formula	symmetry	system	method	remark	result	experiment
AuInGeS4	I-4	-	PBEsol+D3	-	theoretical bandgap energy 0.9 eV	-
ordered Ge1.5Si1.5C2	R3m, #160	at a pressure of 4 GPa	r²SCAN	-	density of states within about 0.2 eV of the Fermi energy 0.197 states/eV per atom	-
ScRh4Ga3	R-3m, #166	-	LDA	-	density of states within about 0.2 eV of the Fermi energy 0.289 states/eV per atom	-
ScAgCu2F8	I-4	+2.4% biaxial strain in the (001) plane	HSE06	-	largest local spin magnetic moment μ_spin 0.847 μ_B; E(ε) − E(0) 6.383 meV per atom; average in-plane stress (tensile positive) 3.384 GPa	-
FeRuCo16	C2/m, #12	-	r²SCAN	-	density of states within about 0.4 eV of the Fermi energy 0.734 states/eV per atom; degree of spin polarisation around E_F -60.40 %; largest local spin magnetic moment μ_spin 2.986 μ_B	-
Mg3Pd4In2	P-3m1, #164	-	HSEsol	-	theoretical bandgap energy 0.0 eV	-
ReMoSe4	Cmmm, #65	-	PET-OMat-S (machine-learned potential)	doubtful: it relaxed to a cell whose proportions differ from the given one's by over 8%	lowest zone-center optical phonon frequency (negative if imaginary) 30.58 cm⁻¹	-
TaPd	P4/nmm, #129	(001) plane strained biaxially by +1.5%	GGA-PBEsol	-	volume 16 Å3/atom	-
TiBi2FeO6	R-3, #148	-	GGA-PBEsol	-	volume 12 Å3/atom	-
RuCo4Cu4	I4/mmm	-	GGA-PBEsol	-	density of states within about 0.2 eV of the Fermi energy 0.988 states/eV per atom; degree of spin polarisation around E_F -52.61 %; largest local spin magnetic moment μ_spin 1.643 μ_B	-
IrPd2	I4/mmm	at 12 GPa	PBEsol+SOC	-	theoretical bandgap energy 0.0 eV	-
wadsleyite (Mg2SiO4)	Imma	at 20 GPa	HSE06	-	lowest photon energy hν with α ≥ 10 μm⁻¹ 8.949 eV; power reflection coefficient at 589 nm 5.694 %; refractive index at a wavelength of 589 nm 1.627; extinction coefficient at 589 nm 0.000; refractive index at a wavelength of 193 nm 1.744; extinction coefficient at 193 nm 0.000	Mg2SiO4 (beta, Imma) at ambient pressure: refractive index 1.702 (mean index of birefringent phase)
VZrPt2S8	P3m1	at 1.5 GPa	SCAN	-	net magnetization 0.1 μB/atom	-
CSi7	P-4m2	-3% uniaxial strain along [110]	MACE-MPA-0 (machine-learned potential)	-	E(ε) − E(0) 3.136 meV per atom; tension-positive uniaxial stress -1.840 GPa	-
AgAlSiO4	I-4, #82	-	LDA	-	Θ_D (elastic) 373.1 K	-
IrCo5Ni4	P3m1, #156	at a pressure of 7.5 GPa	r²SCAN	-	density of states within about 0.2 eV of the Fermi energy 0.829 states/eV per atom; degree of spin polarisation around E_F -57.06 %; largest local spin magnetic moment μ_spin 1.938 μ_B	-
Ti2TaV3C4	P-3m1, #164	at a pressure of 8 GPa	r²SCAN	-	density of states within about 0.2 eV of the Fermi energy 0.437 states/eV per atom; degree of spin polarisation around E_F 16.00 %; largest local spin magnetic moment μ_spin 0.785 μ_B	-
C2H6Mg	P21/c, #14	-	HSE06+D3	-	theoretical minimum direct band gap 4.894 eV	-
YGaCl6	Fm-3m, #225	-	HSE06	-	crystal density 2.487 g/cc; avg. NN distance r_NN 2.396 Å; length of lattice vector a 9.973 Å; avg. NN distance at the Cl site (2 neighbors) 2.493 Å	-
In2Se5	Cc, #9	ε_[100] = -3%, uniaxial	HLE16	-	hole eff. mass (directional harmonic avg.) 1.873 m_0	-
CrV2CN2	Fmmm	+1% biaxial strain in the (001) plane, other dimensions held	PBEsol+DMFT	-	largest lasting magnetic moment of any d shell in the paramagnetic regime 0.945 μ_B; maximum short-time (τ = 0) d-shell moment 2.085 μ_B; quasiparticle mass renormalisation 1.780	-
RbIBr2	R-3m, #166	at the lattice parameters of KIBr2	PBEsol+D3	-	effective mass of electrons 0.68 m_0	-
LaOs2Hg2C	P4/mmm, #123	-	PET-OMAD-S (machine-learned potential)	-	Hill-averaged shear modulus G_H 79.82 GPa; Young's modulus E in the Hill approximation 207.6 GPa; elastic stiffness coefficient c11 343.1 GPa; elastic stiffness coefficient c12 122.8 GPa; elastic stiffness coefficient c13 106.2 GPa; elastic stiffness coefficient c33 233.7 GPa	-
Tl2SnBr6	Fm-3m, #225	-	GGA-PBEsol	-	Hill-averaged shear modulus G_H 10.88 GPa; Young's modulus E in the Hill approximation 28.00 GPa; elastic stiffness coefficient c11 31.45 GPa; elastic stiffness coefficient c12 17.07 GPa; elastic stiffness coefficient c44 14.36 GPa	-
TaSi3C2Ge2	P-4m2	-	vdW-DF2	-	volume 16 Å3/atom	-
HfRh4In2Si	P4/mmm, #123	(001) plane strained biaxially by +2%	rev-vdW-DF2	-	density of states within about 0.2 eV of the Fermi energy 0.619 states/eV per atom	-
FeCoPtPd	Pmmm, #47	at the lattice parameters of FeCoPtNi	GGA-PBEsol	-	avg. NN distance r_NN 2.543 Å; avg. NN distance at the Pd site (12 neighbors) 2.564 Å	-
Sr2TeSe2	I4/mmm, #139	at a pressure of 4 GPa	HSE06	-	theoretical bandgap energy 1.6 eV	-
B19 TiPt	Pmma	-	r²SCAN	-	length of lattice vector a 4.607 Å; lattice parameter b 2.764 Å; unit cell dimension c 4.853 Å; crystal density 13.05 g/cc; avg. NN distance r_NN 2.742 Å; minimum nearest-neighbour distance for Pt 2.742 Å	a = 4.55 Å (powder, X-ray diffraction, on the paper's own axes)
Lu4NO3	Pm-3m, #221	-	HSE06	-	Poisson's ratio from the Hill-averaged bulk and shear moduli 0.239; longitudinal acoustic velocity (polycrystalline average) 5.011 km/s; shear sound speed (polycrystalline) 2.936 km/s; Θ_D (elastic) 412.7 K	-
IrCuO4	I41md, #109	-	PET-OMat-S (machine-learned potential)	without LO-TO splitting	highest phonon wavenumber at q = 0 (without LO–TO splitting) 721 cm⁻¹	-
SrCaPd2Sn4Si2	C2, #5	-	HSEsol	-	density of states within about 0.2 eV of the Fermi energy 0.283 states/eV per atom	-